At the PET-OMAD-S (machine-learned potential) level, trigonal Cd3Mg3SSe5 (P3m1) shows a compression modulus of 50 GPa.
According to MACE-MPA-0 (machine-learned potential), cubic NbO2 (Pa-3) has a compression modulus of 250 GPa. In experiments on NbO2 (distorted rutile (alpha), I41/a), the bulk modulus is 236 GPa (single crystal, ultrasonic measurements).
According to PET-OMAD-S (machine-learned potential), monoclinic Al2In4N5P (Cm) ((001) in-plane biaxial strain of +1.2%) has an average volume per atom of 15 Å3/atom.
According to PBE+U, orthorhombic Fe2O5Ti (Cmcm) ((100) in-plane biaxial strain of +3%) has a net magnetic moment μ of 0.0 μB/atom.
At the GGA-PBE level, tetragonal CaHf2O6Sr (P4/mmm) shows a m_e* of 0.48 m_e.
At the GGA-PBE level, tetragonal CuO (P4_2/mmc) shows a DOS near E_F (about ±0.2 eV) of 0.565 states/eV per atom and a mean Fermi speed of 2.917 10⁵ m/s.
According to PET-MAD-S 1.6 (machine-learned potential), cubic O6Sr2TiZr (Fm-3m) has an average volume per atom of 13 Å3/atom.
According to PET-OMat-S (machine-learned potential), trigonal Nd2O2Se (P-3m1) ((0001) in-plane biaxial strain of -2%) has an average volume per atom of 19 Å3/atom. As measured, unstrained Nd2O2Se (P-3m1) has a volume of 19.12 Å³/atom (diffraction).
According to MACE-MPA-0 (machine-learned potential), rhombohedral GeO6SiSn2 (R3) has a min. optical phonon freq. at Γ (imag. as negative) of 101.4 1/cm.
According to HSE06 hybrid DFT, rock-salt PbTe (Fm-3m) has a calculated smallest valence-to-conduction band gap at the same k-point of 1.070 eV. As measured, it has a smallest direct gap of 0.32 eV (rocksalt, 300 K).
At the rSCAN level, tetragonal CNTi4 (I-4m2) ((001) in-plane biaxial strain of -1%) shows a DOS near E_F (about ±0.2 eV) of 0.462 states/eV per atom, a strain energy per atom of 3.940 meV atom⁻¹ and a mean in-plane stress (negative in compression) of -4.944 GPa.
At the GGA-PBE level, La2RuCoO6 (Fm-3m) shows a net magnetic moment μ of 0.4 μB/atom.
According to revPBE, NiMo (P4/mmm) has an average volume per atom of 13 Å3/atom.
According to HSE06@PBE, monoclinic NbO5Ta (P2/m) has a calculated electronic band gap of 4.6 eV.
According to optB88-vdW, WTe2 (R3m) (remark: without LO-TO splitting) has a highest phonon wavenumber at q = 0 (without LO–TO splitting) of 229 1/cm.
At the GW (G0W0 from PBE) level, half-Heusler PtSbSc (F-43m) shows a calculated electronic band gap of 0.8 eV.
According to PET-OMAD-S (machine-learned potential), orthorhombic NiGe (Pnma) (+1% biaxial strain in the (010) plane) has an average volume per atom of 13 Å3/atom. As measured, unstrained NiGe (Pnma) has a volume of 13.40 Å³/atom (diffraction).
At the GGA-PBEsol level, Ta3CN2 (Cm) shows a theoretical density of 14.04 g/cc, a mean nearest-neighbour (NN) spacing of 2.084 Å, a unit-cell parameter a of 10.43 Å, a b-axis lattice constant of 5.822 Å, a length of lattice vector c of 5.215 Å and a lattice parameter β (conventional cell) of 119.5 degrees.
According to PET-OMat-S+D3(BJ) (machine-learned potential), monoclinic Ga6SSe5 (Cm) has a min. optical phonon freq. at Γ (imag. as negative) of 53.12 1/cm.
At the GGA-PBEsol level, monoclinic AlN3Nb2 (C2/m) (at the lattice parameters of Nb2VN3) shows a mean nearest-neighbour (NN) spacing of 2.066 Å and an average nearest-neighbor distance at the 6-coordinate Al site of 2.033 Å.
According to PBE+D3(BJ), GaAlAsSb (R3m) (+3% biaxial strain in the (0001) plane, other dimensions held) (remark: doubtful: it includes the strain energy of another functional's geometry) has a strain energy per atom of 11.69 meV atom⁻¹.
At the PET-OMat-S (machine-learned potential) level, tetragonal AlGa2N4Sc (P-42m) shows a compression modulus of 160 GPa.
According to GGA-PBE, a two-dimensional (2D) nanosheet of SrTe6Zr (under an in-plane biaxial strain of +1.5%) has a DOS near E_F (about ±0.2 eV) of 0.417 states/eV per atom.
According to GGA-PBEsol, CoPt2NiGe4 (Pm) has an E_form of -0.4 eV per atom.